BaCu2S2 (I4/mmm)
functional: r²SCAN
remark: doubtful: the differences between the cells may be largely numerical noise or rounding; without LO-TO splitting
top zone-centre optical mode: 298 cm-1

GeSb2S4 (I-4m2, tetragonal)
functional: PET-OMAD-S (machine-learned potential)
remark: without LO-TO splitting
top zone-centre optical mode: 227 cm-1

Nb10Si6C (P-31m)
functional: PET-OMat-S (machine-learned potential)
remark: without LO-TO splitting
top zone-centre optical mode: 543 cm-1

Co2NiCu2 (C2/m, monoclinic)
functional: EAM (force field)
remark: without LO-TO splitting
top zone-centre optical mode: 294 cm-1

Pt3Al5 (Cmmm, orthorhombic)
functional: SevenNet-l3i5 (machine-learned potential)
remark: without LO-TO splitting
top zone-centre optical mode: 374 cm-1

Ta6W5Ru (Immm)
functional: MACE-MPA-0 (machine-learned potential)
remark: without LO-TO splitting
top zone-centre optical mode: 188 cm-1

Y3Ru2Sn (P4/mmm, tetragonal)
functional: PET-OMat-S (machine-learned potential)
remark: without LO-TO splitting
top zone-centre optical mode: 213 cm-1

Y4AsSb2Se (P2/m, monoclinic)
functional: GGA-PBEsol
remark: without LO-TO splitting
top zone-centre optical mode: 193 cm-1

PbHg3S4 (P-43m)
functional: LDA
remark: without LO-TO splitting
top zone-centre optical mode: 289 cm-1

CoAu4Cu3 (Pmmm, orthorhombic)
functional: GGA-PBEsol
remark: without LO-TO splitting
top zone-centre optical mode: 209 cm-1

Cu9Zn2 (C2/m, monoclinic)
functional: MACE-MPA-0 (machine-learned potential)
remark: without LO-TO splitting
top zone-centre optical mode: 208 cm-1

TiMoIrO9 (P4mm)
functional: SevenNet-l3i5 (machine-learned potential)
remark: without LO-TO splitting
top zone-centre optical mode: 877 cm-1

BaPdPb3 (I4mm, tetragonal)
functional: HSE06
remark: without LO-TO splitting
top zone-centre optical mode: 140 cm-1

MnCo3 (P4/mmm, tetragonal)
functional: MEAM (force field)
remark: without LO-TO splitting
top zone-centre optical mode: 249 cm-1

Ca4Zr3O10 (I4/mmm, tetragonal)
functional: MACE-MPA-0 (machine-learned potential)
remark: without LO-TO splitting
top zone-centre optical mode: 793 cm-1

Mo2Ga3Si (Fdd2, orthorhombic)
functional: SevenNet-0 (machine-learned potential)
remark: doubtful: it relaxed to a cell whose proportions differ from the given one's by over 8%; without LO-TO splitting
top zone-centre optical mode: 426 cm-1

orthorhombic SiSe2 (Ibam, orthorhombic), (001) plane strained biaxially by +1.5%
functional: rev-vdW-DF2
remark: without LO-TO splitting
top zone-centre optical mode: 485 cm-1
experiment: unstrained SiSe2 (bulk chain structure of edge-sharing tetrahedra, Ibam): highest zone-centre phonon = 515 cm⁻¹ (Raman)

MnPt9Au2 (P4/mmm, tetragonal)
functional: PET-OMat-S (machine-learned potential)
remark: without LO-TO splitting
top zone-centre optical mode: 197 cm-1

Nb6FePd (Pm-3, cubic)
functional: GGA-PBEsol
remark: without LO-TO splitting
top zone-centre optical mode: 293 cm-1

Ti2N2S (Cmc21, orthorhombic)
functional: r²SCAN
remark: without LO-TO splitting
top zone-centre optical mode: 787 cm-1

Mo5Ga2C3 (R-3m, rhombohedral)
functional: PET-OMat-S (machine-learned potential)
remark: without LO-TO splitting
top zone-centre optical mode: 600 cm-1

Li3MgO (Pm-3m)
functional: HSE06
remark: without LO-TO splitting
top zone-centre optical mode: 419 cm-1

Co2FePd (P4/nmm, tetragonal)
functional: r²SCAN
remark: without LO-TO splitting
top zone-centre optical mode: 291 cm-1

C3H9ISn (P21/m, monoclinic), external pressure of 3 GPa
functional: PET-OMAD-S+D3(BJ) (machine-learned potential)
remark: without LO-TO splitting
top zone-centre optical mode: 3115 cm-1

CuNi2InSb (P3m1, trigonal)
functional: GGA-PBEsol
remark: without LO-TO splitting
top zone-centre optical mode: 270 cm-1

Ba6HfSn3O14 (Amm2, orthorhombic)
functional: MACE-MPA-0+D3(BJ) (machine-learned potential)
remark: without LO-TO splitting
top zone-centre optical mode: 722 cm-1

Ti2NbVO8F2 (Cm, monoclinic)
functional: PET-OMAD-S (machine-learned potential)
remark: without LO-TO splitting
top zone-centre optical mode: 989 cm-1

Ga4AlInN6 (R3)
functional: PET-OMat-S+D3(BJ) (machine-learned potential)
remark: without LO-TO splitting
top zone-centre optical mode: 708 cm-1

Cu3VS3Te (R3m, rhombohedral)
functional: GGA-PBEsol
remark: without LO-TO splitting
top zone-centre optical mode: 441 cm-1

Ti5Cu3Pt2 (P3m1, trigonal)
functional: EAM (force field)
remark: without LO-TO splitting
top zone-centre optical mode: 279 cm-1

Mo8Ni (I4/mmm, tetragonal)
functional: GGA-PBEsol
remark: without LO-TO splitting
top zone-centre optical mode: 247 cm-1

PbSiO4 (F-43m, cubic), at the lattice parameters of SnSiO4
functional: GGA-PBEsol
remark: without LO-TO splitting
top zone-centre optical mode: 1157 cm-1